Calculated properties

PBE predicts that TaNb₃O₈ (Pmmm) (-1% biaxial strain in the (010) plane) has a distance from oxygen to the furthest atom in its first coordination sphere of 2.084 Å and a (010) out-of-plane strain of 0.410 %.

PBEsol predicts that InCd3 (Pm-3m) has a cell volume per atom of 22 Å^3/atom.

PBE+D3(BJ) gives 2H-PbI₂ (-2.4% biaxial strain in the (0001) plane) a calculated band gap Eg of 2.2 eV. Measurements on unstrained PbI2 (hexagonal, P-3m1) find a band gap of 2.32 eV (298 K).

rigid-ion Morse (force field) predicts that BaAl₂ZrO₆ (R32) (at 2 GPa) has a lowest ω_opt(Γ) (< 0 if imaginary) of -231.4 cm⁻¹.

LDA gives CrPbO₄ (Cmmm) (+1% biaxial strain in the (001) plane, other dimensions held) a DOS near EF (about ±0.2 eV) of 0.405 states/eV per atom, a spin polarization P close to the Fermi level of 91.52 % and a maximum local spin moment of 1.862 μB.

BLYP predicts that Pb2ZrTiO6 (Pmm2) (remark: doubtful: it relaxed to a cell whose proportions differ from the given one's by over 8%) has a bulk modulus B of 57 GPa. In experiments on PbZr0.5Ti0.5O3 (alloy), the bulk modulus is 76 GPa (ceramic, sample possibly porous).

PET-MAD-S 1.6 (machine-learned potential) gives WNbCo6 (P4/mmm) (+3.6% biaxial strain in the (001) plane) a cell volume per atom of 12 Å^3/atom.

rSCAN predicts that AlBN₂ (R3m) has a cell volume per atom of 8 Å^3/atom.

HSE06@PBE gives corundum-type Ga₂O₃ (+2.4% uniaxial strain along [0001], other dimensions held) a calculated lowest direct band-gap energy E_dir of 3.829 eV. As measured, unstrained Ga2O3 (corundum, R-3c) has a smallest direct gap of 5.32 eV.

PBEsol gives Pt (Fm-3m) a C44 of 77.22 GPa, a νH of 0.394, a polycrystalline longitudinal sound velocity of 4.191 km s⁻¹, an aggregate shear-wave velocity VS of 1.755 km s⁻¹ and a Debye characteristic temperature from elastic data of 239.5 K. In experiments on it, the C44 is 73.4 GPa (single crystal, 300 K, inelastic X-ray scattering), the Poisson's ratio is 0.39 (298 K), the longitudinal speed of sound is 3.96 km/s (298 K), the transverse speed of sound is 1730 m/s (293 K) and the Debye temperature is 230 K (fcc).

r2SCAN+D3(BJ) predicts that RuO₄ (C2/c) (at 8 GPa) has a distance from oxygen to the furthest atom in its first coordination sphere of 1.684 Å and a volume change of -19.76 %.

PBEsol gives FePtNi₆ (P4/mmm) a length of lattice vector a of 3.549 Å, a length of lattice vector c of 7.073 Å, a density of 11.24 g/cc and a nearest-neighbor distance averaged over all atoms of 2.466 Å.

SevenNet-0 (machine-learned potential) predicts that Cd6Se5Te (P3m1) has a bulk modulus B of 42 GPa.

rev-vdW-DF2 gives W3MoS4Se4 (Pmm2) a distance from sulfur to the furthest atom in its first coordination sphere of 2.434 Å.

PBEsol gives ThSb₂ (P4/nmm) (-0.75% biaxial strain in the (110) plane) a DOS near EF (about ±0.2 eV) of 0.383 states/eV per atom, an E(ε) − E(0) of 1.818 meV atom⁻¹ and a mean in-plane stress (negative in compression) of -1.304 GPa.

PBE predicts that Ni2GeSi (P21/m) (at 8 GPa) has a distance from nickel to the furthest atom in its first coordination sphere of 2.793 Å and a volume change of -4.718 %.